Simulation summary

PET-MAD-S 1.6 (machine-learned potential) gives the scandium gallium aluminum nitride ScGa₃Al₂N₆ in #156 a formation energy of -1.17 eV atom⁻¹.
rSCAN predicts that the zirconium titanium vanadium silicide ZrTi₂VSi₈ in #25 has a formation energy of -0.49 eV atom⁻¹.
DFT-PBEsol gives La2FeCoO6 in C2/c a formation energy of -2.45 eV atom⁻¹.
MS2 predicts that the cesium rubidium tin fluoride CsRbSnF₆ in #164 (P-3m1 order with 100% unlike pairs) (remark: doubtful: it includes the strain energy of another functional's geometry) has a formation energy of -2.79 eV atom⁻¹.
PBE+D3(BJ) gives BiSb₂Te₃ in #156 a formation energy of -0.15 eV atom⁻¹.
DFT (r2SCAN) predicts that the praseodymium cadmium carbide Pr₃CdC in #221 has a formation energy of -0.33 eV atom⁻¹.
MACE-MPA-0 (machine-learned potential) predicts that Ta3Nb5 in Pmmm has a formation energy of 0.00 eV atom⁻¹.
SCAN gives Mg2PI in P3m1 a formation energy of -0.97 eV atom⁻¹.
DFT-PBE predicts that MgCdSn4O6 in P3m1 has a formation energy of -1.17 eV atom⁻¹.
MACE-MPA-0 (machine-learned potential) gives CuInIr4O8 in F-43m a formation energy of -0.70 eV atom⁻¹.
PET-OMAD-S (machine-learned potential) gives the Au-Zn compound AuZn₃ in #166 a formation energy of -0.07 eV atom⁻¹. In experiments on AuZn3 (Pm-3n), the formation enthalpy is -93.8 kJ/mol (298 K).
DFT-PBEsol predicts that the potassium lanthanum niobium oxide KLaNb₂O₆ in #123 has a formation energy of -2.84 eV atom⁻¹.
DFT-PBE predicts that LaNaTi2O6 in P4/mmm has a formation energy of -3.06 eV atom⁻¹.
PBE+U predicts that RbMnSO₄ in #14 has a formation energy of -1.88 eV atom⁻¹.
DFT-PBEsol gives Ga₃Al₂As₄Sb in #160 a formation energy of -0.27 eV atom⁻¹.
MS2 predicts that zirconium titanate (ZrTiO₄) in #30 (remark: doubtful: it includes the strain energy of another functional's geometry) has a formation energy of -3.32 eV atom⁻¹. Experimentally, ZrTiO4 (alloy, Pbcn) has a formation enthalpy of -2024 kJ/mol, or -3.497 eV/atom (298 K, oxide-melt solution calorimetry).
DFT-PBEsol predicts that PbZn2 in P63/mmc has a formation energy of 0.10 eV atom⁻¹.
DFT-PBE predicts that the strontium zirconium tin oxide Sr₂ZrSnO₆ in #25 has a formation energy of -2.74 eV atom⁻¹.
MACE-MPA-0 (machine-learned potential) gives the iron cobalt platinum boride Fe₂CoPtB₂ in #42 a formation energy of -0.21 eV atom⁻¹.
MACE-MPA-0 (machine-learned potential) gives the tin zinc oxide SnZnO₂ in #160 a formation energy of -1.27 eV atom⁻¹.
BLYP gives the titanium molybdenum silicide Ti₃MoSi₈ in #38 a formation energy of -0.18 eV atom⁻¹.
PET-MAD-S 1.6 (machine-learned potential) predicts that Cs₂FBr in #123 has a formation energy of -2.42 eV atom⁻¹.
DFT-PBEsol gives Pb5C4Ge in R3m a formation energy of 1.30 eV atom⁻¹.
rev-vdW-DF2 predicts that WMoTe4 in P-6m2 has a formation energy of -0.15 eV atom⁻¹.
DFT-PBE predicts that LiAgB₂Si₂ in #164 has a formation energy of 0.15 eV atom⁻¹.
SevenNet-l3i5 (machine-learned potential) gives Mg₆S₃Se₂Te in #123 a formation energy of -1.18 eV atom⁻¹.
DFT-PBE gives the tantalum niobium phosphide TaNbP₂ in #44 (Imm2 order with 33% unlike pairs) a formation energy of -0.99 eV atom⁻¹.
PBE+D3(BJ) gives indium(II) telluride (InTe) in #225 a formation energy of -0.30 eV atom⁻¹. Experimentally, InTe (I4/mcm) has a formation enthalpy of -71.2 kJ/mol (298.15 K, direct synthesis in a calorimetric bomb).
PBE+D3(BJ) gives LiBiBr4 in R-3m a formation energy of -0.93 eV atom⁻¹.
DFT-PBEsol gives the yttrium scandium aluminum nitride Y₂Sc₃AlN₆ in #8 a formation energy of -1.75 eV atom⁻¹.
r2SCAN+rVV10 predicts that the niobium molybdenum telluride NbMoTe₄ in #8 has a formation energy of -0.41 eV atom⁻¹.
optB86b-vdW gives SnBiSbTe₄ in #160 a formation energy of -0.22 eV atom⁻¹.